{"compound": "CeCs2I6", "space_group": "#225", "system": "(111) surface plane, film 13.6 angstroms in thickness", "method": "PBEsol", "calculated smallest direct gap [eV]": 0.866}
{"compound": "HgZn2Se3", "space_group": "Cc", "system": "Bi substituting for Hg, 1 in 6", "method": "LDA", "remark": "doubtful: it includes the strain energy of another functional's geometry", "substitution energy [eV]": 1.40}
{"compound": "Ga2MnSrGe", "space_group": "#10", "method": "PBEsol", "density of states within about 0.4 eV of the Fermi level [states/eV per atom]": 0.492, "spin polarisation near the Fermi level [%]": 6.18, "largest spin moment on one atom [μB]": 0.131}
{"compound": "Sn3TiS2Se6", "system": "2D form", "method": "HSE06", "calculated widest gap near the Fermi level [eV]": 0.773, "calculated gap between filled and empty levels [eV]": 0.773}
{"compound": "Pb2MgSSe2", "space_group": "#156", "method": "SCAN+rVV10", "remark": "doubtful: it includes the strain energy of another functional's geometry", "energy of formation [eV/atom]": -0.85}
{"compound": "rhombohedral lanthanum chromium oxide", "system": "Ba incorporated on the La sublattice (BaLa), sublattice concentration 1/8", "method": "r2SCAN", "substitution energy [eV]": 3.02}
{"compound": "VNi5In", "space_group": "P4/mmm", "method": "r2SCAN", "lattice constant a [Å]": 3.516, "lattice constant c [Å]": 7.329}
{"compound": "RuCa3O6", "space_group": "#148", "system": "S incorporated on the O sublattice (SO) (site 2 of 2), sublattice concentration 1/24", "method": "r2SCAN", "net spin moment of the cell [μB]": 8, "largest spin moment on one atom [μB]": 1.446}
{"compound": "SrRuZnP", "space_group": "P4/nmm", "system": "neutral Ru vacancy, 32-atom cell", "method": "vdW-DF2", "density of states within about 0.4 eV of the Fermi level [states/eV per atom]": 0.464}
{"compound": "V2RhC", "space_group": "R3m", "system": "(11-20) surface, 7.1 Å film", "method": "BEEF-vdW", "remark": "doubtful: it includes the strain energy of another functional's geometry", "surface energy [J/m2]": 2.84}
{"compound": "Cs2PdTeO6", "space_group": "P-3m1", "system": "(11-20) surface, 9.6 Å film", "method": "HSE12s", "calculated band gap [eV]": 3.59}
{"compound": "rutile-type silicon dioxide", "system": "neutral O self-interstitial (O_i), periodic cell with 24 atoms", "method": "r2SCAN+D3(BJ)", "calculated widest gap near the Fermi level [eV]": 6.257, "calculated gap between filled and empty levels [eV]": 6.257, "experiment": "undoped SiO2 (P42/mnm): optical gap 8.75 eV (single crystal, 290 K, optical absorption threshold)"}
{"compound": "TiTa2NbMo4", "space_group": "R-3m", "system": "(11-20) surface, 4.5 Å film", "method": "PBEsol", "density of states within about 0.2 eV of the Fermi level [states/eV per atom]": 1.312}
{"compound": "MgFeIr2", "space_group": "P4/mmm", "system": "neutral Ir vacancy, 32-atom cell", "method": "MS-B86bl", "density of states within about 0.4 eV of the Fermi level [states/eV per atom]": 0.751, "net spin moment of the cell [μB]": 0.002, "largest spin moment on one atom [μB]": 2.624}
{"compound": "SrNiSi2", "space_group": "R3m", "system": "(11-20) surface, 5.8 Å film", "method": "HSE06", "density of states within about 0.2 eV of the Fermi level [states/eV per atom]": 0.299}
{"compound": "PtMn3", "space_group": "#221", "system": "(111) surface plane, film 8.3 angstroms in thickness", "method": "r2SCAN", "net moment [μB/atom]": 2.60}
{"compound": "SnAuBa", "space_group": "#194", "system": "Bi incorporated on the Sn sublattice (BiSn), sublattice concentration 1/8", "method": "r2SCAN+SOC", "remark": "doubtful: it includes the strain energy of another functional's geometry", "substitution energy [eV]": -0.44}
{"compound": "MgCd2ZnO4", "space_group": "Cm", "system": "La substituting for Mg (site 1 of 2), 1 in 4", "method": "r2SCAN+SOC", "remark": "doubtful: it includes the strain energy of another functional's geometry", "substitution energy [eV]": -1.57}
{"compound": "CuPdCa2P2", "space_group": "#187", "system": "neutral O interstitial defect (O_i), periodic cell with 24 atoms", "method": "r2SCAN", "largest shift of a host atom [Å]": 0.146}
{"compound": "RhCuLi2O4", "space_group": "#10", "system": "Au incorporated on the Cu sublattice (AuCu), sublattice concentration 1/4", "method": "optB86b-vdW", "remark": "doubtful: it includes the strain energy of another functional's geometry", "substitution energy [eV]": 1.64}
{"compound": "SrSnGeO5", "space_group": "C2/c", "system": "Bi substituting for Ge, 1 in 4", "method": "PBEsol", "net spin moment of the cell [μB]": 0.926, "largest spin moment on one atom [μB]": 0.189}
{"compound": "Mo5S3Se7", "space_group": "#8", "system": "2D form, number of layers: 1", "method": "MS0", "remark": "doubtful: it includes the strain energy of another functional's geometry", "energy of formation [eV/atom]": -0.70}
{"compound": "Sn3Pd2RhY2La", "space_group": "#38", "system": "(010) surface plane, film 12.9 angstroms in thickness", "method": "r2SCAN", "work function [eV]": 3.27}
{"compound": "CdZnSr4Ge4O2S12", "space_group": "#81", "method": "HSE06", "volume [Å³/atom]": 23.8}
{"compound": "CaMg8Al4", "space_group": "C2/m", "method": "PBEsol", "density of states within about 0.4 eV of the Fermi level [states/eV per atom]": 0.404}
{"compound": "CsPbAs", "space_group": "R3m", "system": "(010) surface, 10.9 Å film", "method": "PBEsol", "electron affinity [eV]": 2.57}
{"compound": "Cs2PoCl2Br4", "space_group": "#139", "method": "SCAN+rVV10", "hole mass (harmonic mean over directions) [m_e]": 1.787}
{"compound": "Al4ZnMgO8", "space_group": "#160", "system": "N incorporated on the O sublattice (NO) (next to 2 Al, 1 Mg and 1 Zn), sublattice concentration 1/16", "method": "HSE06", "remark": "doubtful", "calculated widest gap near the Fermi level [eV]": 2.134}
{"compound": "La2Cu6P3", "space_group": "P31m", "system": "neutral Cu vacancy (10-fold site), 33-atom cell", "method": "HSE12", "density of states within about 0.4 eV of the Fermi level [states/eV per atom]": 0.290}
{"compound": "In3PAs2", "space_group": "#6", "system": "Fe incorporated on the In sublattice (FeIn) (site 3 of 6), 16.7% Fe-doped", "method": "PBEsol+SOC", "remark": "doubtful: the moment doesn't fit the electron count, so bands are partly filled on this k-mesh", "calculated gap between filled and empty levels [eV]": 0.000}
{"compound": "HgCs2Br", "space_group": "#63", "method": "r2SCAN+SOC", "remark": "doubtful: it includes the strain energy of another functional's geometry", "energy of formation [eV/atom]": -1.17}
{"compound": "AgCr3O8", "space_group": "#2", "system": "Mn incorporated on the Cr sublattice (MnCr) (6-fold site), sublattice concentration 1/9", "method": "r2SCAN", "substitution energy [eV]": 1.00}